Q: What does DFT-LDA give for MnMgCl2Br2 (C2/m)?
A: The volume per atom is 22.4 Å^3/atom.

Q: What does SevenNet-l3i5 (machine-learned potential) give for zinc blende TiC (F-43m)?
A: The volume per atom is 13.2 Å^3/atom.
In experiments on TiC (Fm-3m), the volume is 10.13 Å³/atom (diffraction).